Simulation summary

r²SCAN+rVV10 gives wurtzite-stannite SnHgAg$_2$S$_4$ a magnetic moment of 0.00 μB per atom. the study of a defect (r²SCAN, along one configuration coordinate) gives a boron atom occupying a silicon lattice site (B$_{Si}$) in silica in Cm, No. 8 a width of the defect's emission band at half its height, at 300 K of 1.02 eV and a defect's Huang-Rhys factor of 35.2. r²SCAN gives V$_2$Sc$_3$Si$_3$ in P6$_3$/mcm, No. 193 a mean energy of a set of vacancies of 2.50 eV. r²SCAN+rVV10 predicts that a neutral selenium monovacancy (V$_{Se}$) in Ga$_2$TeSe$_2$ in I4$_1$md, No. 109 (μ_Se at the Se-rich limit) has a formation energy of 2.43 eV. r²SCAN+rVV10 predicts that SiAs$_4$Se$_8$ in P$\bar{1}$, No. 2 has a density of 4.38 g/cm³, an energy above competing phases of 44 meV/atom and a cohesive energy of 3.15 eV/atom. DD-RSH-CAM with spin-orbit coupling predicts that CdRb$_6$O$_4$ in P6$_3$mc, No. 186 has a calculated excess of the least direct gap over the band gap by DD-RSH-CAM of 0.06 eV. r²SCAN predicts that thallium tantalum selenide in I$\bar{4}$3m, No. 217 has a calculated band gap of 2.58 eV. r²SCAN gives the (1 0 1) face of laihunite (Fe$_3$Si$_2$O$_8$) a surface energy of 0.86 J/m². r²SCAN gives CrTa$_7$ in R$\bar{3}$m, No. 166 a volume of 17.5 Å³ per atom. r²SCAN predicts that Ba$_2$PCl in R$\bar{3}$m, No. 166 has a density of 3.98 g/cm³, an energy above competing phases of -53 meV/atom and a cohesive energy of 4.15 eV/atom. Experimentally, it has a density of 4.01 g/cm³ (anti-α-NaFeO2 type). r²SCAN gives the (010) surface of Sc3CO2 in Immm a surface energy of 1.35 J/m². r²SCANh predicts that Mo$_2$CaO$_4$ in I$\bar{4}$m2, No. 119 has a calculated least direct gap of 2.04 eV, a calculated band gap with spin-orbit coupling of 1.93 eV, a density of 5.89 g/cm³ and an energy above competing phases of 129 meV/atom. DD-RSH-CAM with spin-orbit coupling predicts that ordered MoSe$_{0.5}$S$_{1.5}$ in P3m1, No. 156 has a calculated band gap of 1.19 eV. Measurements on MoSe0.5S1.5 (alloy, P63/mmc) find an optical gap of 1.79 eV (1 layer, photoluminescence). r²SCAN gives AgCdInSe3 in Cm an electronic permittivity by r2SCAN of 8.32. r²SCAN predicts that a (3 1 0)-oriented Ti$_3$ZrN surface in Pm$\bar{3}$m, No. 221 has a surface energy of 2.00 J/m². the study of doping limits (r²SCAN, against HSE06's band edges) gives cubic antiperovskite Ca$_3$SbN a n-type doping limit below the conduction-band bottom of -1.00 eV and a p-type doping limit above the valence-band top of -0.33 eV. r²SCANh gives palladium diselenide in C2/c, No. 15 a formation energy of -0.35 eV per atom. HSE predicts that AlBaIO$_6$ in P312, No. 149 has a calculated least direct gap of 5.07 eV, a density of 4.98 g/cm³ and an energy above competing phases of -53 meV/atom. r²SCAN+rVV10 gives ordered Mg$_{0.5}$Cd$_{0.5}$Te in Pmn2$_1$, No. 31 a magnetic moment of 0.00 μB per atom. r²SCANh predicts that VGa$_{12}$In$_8$La$_{11}$O$_{48}$ in C2, No. 5 (remark: the magnetic order is undecided) has a largest atomic moment of 1.63 μB and a magnetisation of 0.02 T. r²SCAN gives Pd4Au3 in Immm a density of 15.08 g/cm³, an energy above competing phases of 12 meV/atom, a cohesive energy of 3.89 eV/atom and a states at Fermi level of 0.93 per eV per atom. the study of adsorption in HSE06+D4 (starting from r²SCAN's structures) predicts that a (0001)-oriented Al$_2$Rh$_3$Nb surface in P$\bar{3}$m1, No. 164 has an adsorption energy of S by HSE06+D4 of -1.43 eV. GGA-PBEsol predicts that Sn$_6$PdSr$_2$ in Cmce, No. 64 has a bulk modulus of 52 GPa. GGA-PBEsol predicts that IrHfGe in Pnma, No. 62 has a formation energy of -0.87 eV per atom.